First-principles data

Compound	Symmetry	System	Method	Remark	Result	experiment
NbHfCo4Si4	No. 65	under uniaxial strain of +2.4% in the [100] direction, other dimensions fixed	MACE-MPA-0 (machine-learned potential)	without LO-TO splitting	highest zone-center phonon frequency 471 cm⁻¹	-
ordered SnSe0.5S1.5	No. 166	biaxially strained by +2.4% in the (0001) plane, cell otherwise fixed	DD-r²SCANH	-	computed band gap 1.9 eV	-
MgCa3Te4	No. 221	-	revM06	doubtful: it includes the strain energy of another functional's geometry	energy of mixing from CaTe and MgTe in the Fm-3m structure 42.56 meV/atom	-
AlCuLa4	No. 123	-	DFT-PBEsol	-	bulk modulus 34 GPa	-
Ru3W	No. 25	-	r²SCAN+SOC	-	volume 14 Å³ per atom	-
CoSrO6Br	No. 149	-1% [0001] uniaxial strain	DFT-PBEsol	-	energy relative to the unstrained cell 0.487 meV/atom; uniaxial stress, positive in tension -1.250 GPa	-
Bi2Ag2O2SSe	No. 99	-	rVV10	without LO-TO splitting	highest zone-center phonon frequency 397 cm⁻¹	-
ScSi2TaO8	No. 82	-	DFT-PBEsol	doubtful	mean electron effective mass 5.29 electron masses	-
Ba5Se4Te	Immm	-	DFT-PBEsol	-	bulk modulus 38 GPa	-
CdSe	No. 136	-	WC	without LO-TO splitting	highest zone-center phonon frequency 207 cm⁻¹	-
ordered Ba0.5Sr1.5MgAs2	No. 8	-0.75% [001] uniaxial strain	DFT-r2SCAN	-	volume 30 Å³ per atom	-
B1 TiC	-	+1.5% [001] uniaxial strain	DFT (LDA)	-	volume 10 Å³ per atom	unstrained TiC (Fm-3m): volume 10.13 Å³/atom (diffraction)
Ta2O5	C2/m	at 9 GPa	DFT-r2SCAN	-	lowest optical phonon at the zone centre (negative if imaginary) -141.6 cm⁻¹; mean electronic relative permittivity 4.897; long-wavelength refractive index (mean over directions) 2.213	Ta2O5 (phase not stated) at ambient pressure: electronic permittivity 4.8, refractive index 2.28 (at 400 nm)
Pt2SeS	Fmmm	-2.25% uniaxial strain along [100], other dimensions held	PET-OMAD-S (machine-learned potential)	-	energy relative to the unstrained cell 5.072 meV/atom; uniaxial stress, positive in tension -3.683 GPa	-
SrWO4	P2/c	-	DFT-PBEsol	-	lattice constant a 5.369 Å; lattice constant b 5.783 Å; lattice constant c 5.332 Å; density 6.754 g/cm³; mean distance to the nearest neighbour 1.932 Å; β of the conventional cell 94.84 °	SrWO4 (scheelite, I41/a): density 6.35 g/cm³ (calculated from X-ray cell)
layered NbLiO2	-	+2.4% (11-20) biaxial strain	DFT-HSE06	-	computed band gap 2.2 eV	-
Heusler InCu2Sc	-	-1% (001) biaxial strain	r²SCAN+D3(BJ)-ATM+SOC	-	volume 16 Å³ per atom	unstrained InCu2Sc (Fm-3m): volume 16.09 Å³/atom (diffraction)
HgZn2AsI3	No. 6	+0.8% (010) biaxial strain	DFT-HSE06	-	longest distance from Hg to its first shell of neighbours 2.510 Å; strain normal to the (010) plane -0.245 %	-
InGa2Al	P4/mmm	-	DFT-HSE06	doubtful: it relaxed to a cell whose proportions differ from the given one's by over 8%	density of states within about 0.2 eV of the Fermi level 0.305 states/eV per atom; mean Fermi velocity 15.52 10⁵ m/s	-
ordered Cd0.5Zn0.5SiAs2	No. 82	+2% (100) biaxial strain	PBEsol+D3	-	computed smallest direct gap 0.806 eV	-
Al5AsSb4	R3m	+2% uniaxial strain along [1-100]	DD-r²SCANH+SOC	-	computed smallest direct gap 0.989 eV	-
PtK2S2	No. 36	-	SevenNet-0 (machine-learned potential)	-	volume 25 Å³ per atom	PtK2S2 (Immm): volume 23.82 Å³/atom (diffraction)
In4YLa3O12	No. 6	-	SevenNet-0 (machine-learned potential)	-	shear modulus (Hill average) 50.69 GPa; Young's modulus (Hill average) 135.4 GPa; highest zone-centre vibration of the computed cell 562.3 cm⁻¹; energy of mixing from LaInO3 and YInO3 in the Pnma structure 4.511 meV/atom; Poisson's ratio (Hill average) 0.335; longitudinal speed of sound in a polycrystal 5.504 km/s	-
CuBaSi	No. 194	-	DFT (LDA)	-	density of states within about 0.2 eV of the Fermi level 0.704 states/eV per atom	-